DFT results

Within DFT (r2SCAN), the Fe3AlGe(10-11) surface in #166 (4.2-Å-thick slab) (remark: doubtful) is found to have a work function of 4.50 eV.
Within PET-OMat-S (machine-learned potential), Zr4CN in #109 (remark: without LO-TO splitting) is found to have a highest phonon wavenumber at q = 0 (without LO–TO splitting) of 553 1/cm.
The (100) surface of CaAuAl in P4/nmm (19.3 Å film) was studied in WC, where its calculated band gap Eg equals 0.00 eV.
Within HSE12s, the ScAg2InO4(10-10) surface in #164 (8.4-Å-thick slab) is found to have a VBM depth below vacuum of 6.16 eV.
the Zr2Al3(1 1 0) surface in #83 (4.7-Å-thick slab) was studied in DFT (r2SCAN), where its calculated band gap Eg equals 0.00 eV.
Within r2SCAN+SOC, HfZrN in #156 is found to have a density of states within about 0.2 eV of the Fermi energy of 0.795 states/eV per atom and an average Fermi velocity of 2.963 10⁵ m/s.
Within DFT-PBEsol, the neutral O_i defect in Fe4PtNi3 in #51 (cell size N_atoms = 32) is found to have a maximum displacement of a host atom from its unrelaxed position of 0.331 Å.
SrAl5Ga in #99 was studied in DFT (r2SCAN) (remark: doubtful: the cell and its end members may not have kept one structure), where its alloy formation enthalpy from the P4/mmm parent compounds SrGa6 and SrAl6 equals -30.60 meV atom⁻¹.
InBiS in #12 was studied in r2SCAN+D3(BJ)+SOC, where its formation energy from the elements equals -0.45 eV per atom.
I substituting for Se (next to 4 Cd) in Cd2ZnS2Se in R3 (1 in 4) was studied in r2SCAN+SOC (remark: doubtful: it includes the strain energy of another functional's geometry), where its substitution energy E_sub equals 1.64 eV.
Within PET-OMat-S (machine-learned potential), a neutral C-on-B antisite in UB2C in Pmma (32-atom cell, from the pure elements) is found to have a formation energy E_f of 1.15 eV.
Within DFT (r2SCAN), Hg substituting for Ag in Rb3KAg2P2 in Pm (1 in 8) is found to have a substitution energy E_sub of 0.83 eV.
Within r2SCAN+D3(BJ), O substituting for N (next to 5 Al and 1 Ga) in GaAl2N3 in P4/nmm (1 in 24) is found to have a substitution energy E_sub of -0.89 eV.
The Ga_Al defect (site 2 of 6) in Al6BAs7 in #160 (1/24 substitution) was studied in RS-DDH, where its calculated max. energy gap near EF equals 0.999 eV and its calculated energy gap between occupied and unoccupied states equals 0.999 eV.
A neutral Hf-on-V antisite in a sheet of HfTiV2Se8 (36-atom cell) was studied in DFT-PBEsol (remark: doubtful), where its work function equals 5.27 eV.
Within hybrid DFT (HSE06), ordered MoS0.25Se0.75Te in #1 is found to have a calculated max. energy gap near EF of 0.903 eV and a calculated energy gap between occupied and unoccupied states of 0.903 eV.
Within DFT-PBEsol, the ZnInSn(1 1 0) surface in #216 (13.9-Å-thick slab) is found to have a specific surface energy of 0.52 J m-2.
A neutral Au-on-Ta antisite (site 1 of 2) in Ta4AuC2P in P-6m2 (32-atom cell, from the pure elements) was studied in DFT-PBEsol, where its formation energy E_f equals 5.57 eV.
A neutral S vacancy (next to 2 Cu and 1 S) in AgCuS6 in P-1 (32-atom cell) was studied in DFT (r2SCAN), where its density of states within about 0.4 eV of the Fermi energy equals 0.312 states/eV per atom.
A neutral Te vacancy in BaIn2Te4 in P4/nbm (28-atom cell) was studied in optB88-vdW, where its calculated max. energy gap near EF equals 0.772 eV and its calculated energy gap between occupied and unoccupied states equals 0.772 eV.
A (10-10) film of Ta2Fe3Co (about 12 Å thick, orientation given in the ordered crystal's axes, with ruthenium in place of the outermost iron) was studied in DFT-PBEsol, where its calculated band gap Eg equals 0.00 eV.
Rb2RhCo2S4 in #69 was studied in PET-OMat-S (machine-learned potential), where its volume equals 23.6 A^3/atom.
Within HSE12s, the Ti3Mo2(0001) surface in #166 (4.6-Å-thick slab) is found to have a density of states within about 0.2 eV of the Fermi energy of 1.224 states/eV per atom.
Within DFT-PBEsol, the (110) surface of Ba5AuAg4 in P4/mmm (8.5 Å film) is found to have a work function of 2.50 eV.
The Co_Cu defect in stannite-type Cu2ZnGeTe4 (1/8 substitution) was studied in DFT (r2SCAN) (remark: doubtful), where its substitution energy E_sub equals 0.64 eV.
Within PET-OMat-S (machine-learned potential), LiAuS2 in #12 is found to have a volume of 19.7 A^3/atom.
N substituting for O (site 1 of 3) in CdGa2O4 in Ama2 (1 in 24) was studied in DD-RSH-CAM, where its calculated max. energy gap near EF equals 3.934 eV, its calculated energy gap between occupied and unoccupied states equals 3.934 eV, its net spin magnetization integrated over the cell equals 1 μ_B and its maximum local spin moment equals 0.677 μ_B. Measurements on undoped CdGa2O4 (Fd-3m) find a band gap of 3.5 eV (powder, diffuse reflectance).
Within DFT (r2SCAN), the Li_Fe defect in alpha-iron disilicide (1/8 substitution) is found to have a density of states within about 0.4 eV of the Fermi energy of 0.311 states/eV per atom.
Within hybrid DFT (HSE06), BaSrCa2Cu in #10 is found to have a density of states within about 0.4 eV of the Fermi energy of 0.853 states/eV per atom.
Within DFT-PBEsol, the (100) surface of TiPtAuCu in I-4m2 (7.8 Å film) is found to have a density of states within about 0.2 eV of the Fermi energy of 0.943 states/eV per atom.
Within optB86b-vdW, the Sr2CdO3(11-20) surface in #164 (10.6-Å-thick slab) is found to have an electron affinity (EA) of 2.41 eV.
The Ge_Si defect in Ba3Fe3Si2NbO14 in #150 (1/4 substitution) was studied in MVS (remark: not the ground state), where its net spin magnetization integrated over the cell equals 30 μ_B and its maximum local spin moment equals 4.083 μ_B.